Calculations on C1 N1 Nb2 in No. 44 with GGA-PBE yield a formation energy of -0.8 eV per atom. Calculations on Hf1 O4 Sn1 in No. 65 (+0.8% biaxial strain parallel to (100)) with PBE0@PBE yield a calculated band gap of 4.6 eV. Calculations on ZrRuPtSi2 in I-4m2 with PET-OMat-S (machine-learned potential) yield a shear modulus (Hill average) of 85.18 GPa, a Young's modulus (Hill average) of 221.8 GPa, an elastic constant C11 of 290.8 GPa, an elastic constant C12 of 157.9 GPa, an elastic constant C13 of 112.0 GPa and an elastic constant C33 of 331.6 GPa. With PW91, we obtain for Al8 Ca1 Y1 in No. 65 (under uniaxial strain of +2.4% in the [010] direction, other dimensions fixed) a density of states within about 0.2 eV of the Fermi level of 0.517 states/eV per atom. Calculations on Fe2 Mn1 Ni9 in No. 164 (-1.5% biaxial strain parallel to (0001)) with GGA-PBEsol yield a density of states within about 0.4 eV of the Fermi level of 0.844 states/eV per atom, a spin polarisation near the Fermi level of -32.43 %, a largest spin moment on one atom of 3.119 μB, an energy relative to the unstrained cell of 7.313 meV/atom and a mean in-plane stress, positive in tension of -7.654 GPa. Calculations on Ga2InP3 in P3m1 (-1.5% biaxial strain in the (0001) plane) with r2SCAN meta-GGA yield a volume of 22 Å³ per atom. With PET-OMAD-S (machine-learned potential), we obtain for Ge3Si in P-6m2 (-1% uniaxial strain along [0001]) an energy relative to the unstrained cell of 0.887 meV/atom and a uniaxial stress, positive in tension of -1.349 GPa. Measurements on ScPd3 (Pm-3m) find a = 3.969 Å (diffraction). With GGA-PBEsol, we obtain for AuCu3-type ScPd$_{3}$ a density of 9.864 g/cm³, a mean distance to the nearest neighbour of 2.788 Å, a lattice constant a of 3.943 Å and a mean distance from the Pd site to its 12 nearest neighbours of 2.788 Å. With DFT-LDA, we obtain for ordered Ta$_{0.5}$Nb$_{0.5}$N in No. 156 a density of states within about 0.2 eV of the Fermi level of 0.244 states/eV per atom and a mean Fermi velocity of 3.463 10⁵ m/s. With PET-OMat-S (machine-learned potential), we obtain for PtCo3Ti2Si2 in Pm a formation energy of -0.5 eV per atom. Calculations on Ga1 In1 N1 Sb1 in No. 26 with DFT-LDA yield a volume of 21 Å³ per atom. With GGA-PBEsol, we obtain for Al1 Fe1 La2 O6 in No. 148 (+1.5% biaxial strain parallel to (0001)) a density of states within about 0.2 eV of the Fermi level of 0.783 states/eV per atom, a spin polarisation near the Fermi level of -28.87 % and a mean in-plane stress, positive in tension of 1.372 GPa. With r2SCAN meta-GGA, we obtain for O3 W1 in No. 113 (+0.5% axial strain in the [110] direction) a lowest optical phonon at the zone centre (negative if imaginary) of -49.06 cm⁻¹. With GGA-PBE, we obtain for Ba2 O6 Sn1 Zr1 in No. 123 (remark: doubtful) a hole mass (harmonic mean over directions) of 1.205 m_e. Calculations on N7 Nb4 Ta3 in No. 139 (-3% biaxial strain parallel to (001)) with MACE-MPA-0 (machine-learned potential) yield an energy relative to the unstrained cell of 32.83 meV/atom and a mean in-plane stress, positive in tension of -16.74 GPa. With GGA-PBEsol, we obtain for Fe3 Pd3 Pt2 in No. 115 (remark: doubtful: it includes the strain energy of another functional's geometry) a formation energy of -0.1 eV per atom.